Simulation summary

Zn3Ni20B6 (Fm-3m, No. 225) / PBE / a-axis lattice constant: 10.48 Å; vs expt.: a = 10.555 Å (diffraction)